First-principles data

## tetragonal CsLaOs₄Si₄ (space group P4/mmm)
GGA-PBEsol results
bulk modulus K: 64 GPa

## orthorhombic praseodymium cuprate (space group Cmce)
r²SCAN results
bulk modulus K: 143 GPa
measured: Pr2CuO4 (I4/mmm): bulk modulus 165 GPa (powder, 30 K, X-ray diffraction under pressure)

## orthorhombic CuMg₃AlTe₅ (space group C222)
r²SCAN+rVV10 results
bulk modulus K: 45 GPa

## cubic Ca₂Os₂O₇ (space group Fd3̄m)
r²SCAN+U results
bulk modulus K: 176 GPa

## tetragonal Nb₄CN₂ (space group I4/mmm)
GGA-PBEsol results
bulk modulus K: 286 GPa

## orthorhombic HfTa₂C₃ (space group Immm)
GGA-PBEsol results
bulk modulus K: 314 GPa

## orthorhombic TaCo (space group Cmcm)
r²SCAN results
bulk modulus K: 218 GPa

## tetragonal TiGeTe (space group P4/nmm)
r²SCAN results
bulk modulus K: 40 GPa

## tetragonal SrGeN₂ (space group I4̄2d)
GGA-PBEsol results
bulk modulus K: 116 GPa

## trigonal Pb₂Sc₉N₆S₂ (space group P3̄m1)
GGA-PBEsol results
bulk modulus K: 122 GPa

## monoclinic La₆AsS₅ (space group C2/m)
r²SCAN results
bulk modulus K: 81 GPa

## LiNi16Si24Te8 (space group R-3m)
r²SCAN results
bulk modulus K: 49 GPa

## triclinic Zn₂₀BeS₂₀ (space group P1)
r²SCAN results
bulk modulus K: 70 GPa

## orthorhombic Ti₃In₂Pb (space group Pmma)
r²SCAN results
bulk modulus K: 86 GPa

## orthorhombic SrCa₂GeI₂ (space group Fddd)
r²SCAN+rVV10 results
bulk modulus K: 26 GPa

## hexagonal AgTa₇S₁₄ (space group P6₃/m)
r²SCAN results
bulk modulus K: 47 GPa

## CaNi3O6 (space group P63/m)
r²SCAN+U+rVV10 results
bulk modulus K: 123 GPa

## cubic Ba₄Bi₃ (space group I4̄3d)
r²SCAN+rVV10 results
bulk modulus K: 28 GPa

## rhombohedral Y₂₃Ir₂₀ (space group R3̄m)
r²SCAN results
bulk modulus K: 123 GPa

## MoO3 (space group C2)
r²SCAN results
bulk modulus K: 29 GPa

## BiZn7O3F13 (space group P21)
r²SCAN+rVV10 results
bulk modulus K: 121 GPa

## Na4Al3Ge3O12(OH) (space group R3c)
r²SCAN results
bulk modulus K: 54 GPa

## rhombohedral Rb₈HBr₄F₃ (space group R3̄m)
r²SCAN+rVV10 results
bulk modulus K: 19 GPa

## monoclinic PbZn(BO₃)₂ (space group P2/c)
r²SCAN+rVV10 results
bulk modulus K: 153 GPa

## half-Heusler HfPdSn (space group F-43m)
r²SCAN+rVV10 results
bulk modulus K: 140 GPa

## orthorhombic Ti₂W₃N₅ (space group Ama2)
GGA-PBEsol results
bulk modulus K: 373 GPa

## rhombohedral SrCa₃Zr₄O₁₂ (space group R3)
r²SCAN results
bulk modulus K: 154 GPa

## tetragonal KLiAgSbS₄ (space group P4̄2₁m)
r²SCAN results
bulk modulus K: 31 GPa

## monoclinic W₂CoIr₃ (space group P2₁/m)
r²SCAN results
bulk modulus K: 326 GPa

## spinel cobalt chromite (space group Fd3̄m)
r²SCAN results
bulk modulus K: 201 GPa
measured: bulk modulus 209 GPa (powder, synchrotron XRD in diamond anvil cell)

## NaBaAlWO6 (space group F-43m)
r²SCAN results
bulk modulus K: 183 GPa

## tetragonal CsBa₂Ta₃O₁₀ (space group P4/mmm)
r²SCAN results
bulk modulus K: 98 GPa